DFT results

## LiGaTi₂O₆ [Cm]
PBEsol, of the electrons alone, at long wavelengths results
refraction index: 2.236
birefringence magnitude: 0.432

## SrCu₂Sn₂Te₄ [Cm]
r²SCAN, of the electrons alone, at long wavelengths results
refraction index: 4.382
birefringence magnitude: 0.484

## CrTi₂V₂O₈ [P1]
PBEsol+U, on the structure from r²SCAN+U, of the electrons alone, at long wavelengths results
refraction index: 3.402
birefringence magnitude: 0.135

## Ba₄NiO₅ [P4/nmm]
HSE06, on the structure from r²SCAN+U, of the electrons alone, at long wavelengths results
refraction index: 1.965
birefringence magnitude: 0.001

## Hf₂TiO₆ [Pca2₁]
r²SCANh, of the electrons alone, at long wavelengths results
refraction index: 2.207
birefringence magnitude: 0.120

## Sr₃Be₄Si₄B₄O₂₁ [P2₁]
r²SCAN, of the electrons alone, at long wavelengths results
refraction index: 1.700
birefringence magnitude: 0.006

## RbLu₇Ga₆Si₂O₂₄ [C2]
r²SCANh, of the electrons alone, at long wavelengths results
refraction index: 1.793
birefringence magnitude: 0.075

## CoTiNb2O8 [C2]
HSE06, on the structure from r²SCAN+U, of the electrons alone, at long wavelengths results
refraction index: 2.337
birefringence magnitude: 0.340

## FeNbO₄ [P4̄2₁m]
HSE06, on the structure from r²SCAN+U, of the electrons alone, at long wavelengths results
refraction index: 2.391
birefringence magnitude: 0.107

## Sr₄CrV₃O₁₂ [Cmmm]
HSE06, on the structure from r²SCAN+U, of the electrons alone, at long wavelengths results
refraction index: 2.483
birefringence magnitude: 0.053

## NaRuO₃ [Pnma]
HSE06, on the structure from r²SCAN, of the electrons alone, at long wavelengths results
refraction index: 3.344
birefringence magnitude: 0.092

## Cu₂Ti₃Nb₂O₁₂ [P1̄]
HSE06, of the electrons alone, at long wavelengths results
refraction index: 2.223
birefringence magnitude: 0.135

## Ba₁₃La₂Ti₁₆O₄₈ [R3m]
r²SCAN, of the electrons alone, at long wavelengths results
refraction index: 2.325
birefringence magnitude: 0.083

## Gd₃ScO₆ [P2₁/c]
HSE06, on the structure from r²SCAN, of the electrons alone, at long wavelengths results
refraction index: 2.033
birefringence magnitude: 0.062

## LiAgTiO₃ [C2/m]
HSE06, of the electrons alone, at long wavelengths results
refraction index: 2.292
birefringence magnitude: 0.170

## LaScO₃ [R3c]
PBE0, of the electrons alone, at long wavelengths results
refraction index: 2.070
birefringence magnitude: 0.073
measured: LaScO3 (Pnma): refractive index = 2.15 (film, ellipsometry at 400 nm)

## Na₈SrCaFe₆(PO₄)₈ [P1̄]
HSE06, on the structure from r²SCAN+U, of the electrons alone, at long wavelengths results
refraction index: 1.658
birefringence magnitude: 0.025

## Lu8Zr5O22 [Amm2]
r²SCAN0, of the electrons alone, at long wavelengths results
refraction index: 1.795
birefringence magnitude: 0.057

## HgSi₂O₅ [P1̄]
r²SCAN0, of the electrons alone, at long wavelengths results
refraction index: 1.581
birefringence magnitude: 0.062

## Ba₃Sc₂IrO₉ [Immm]
PBEsol+U, on the structure from r²SCAN, of the electrons alone, at long wavelengths results
refraction index: 2.866
birefringence magnitude: 0.110

## LuZn₃Hf₃F₂₁ [C2/c]
r²SCAN, of the electrons alone, at long wavelengths results
refraction index: 1.434
birefringence magnitude: 0.007

## CaFe2O4-type BaLa₂O₄
PBE0, of the electrons alone, at long wavelengths results
refraction index: 1.987
birefringence magnitude: 0.039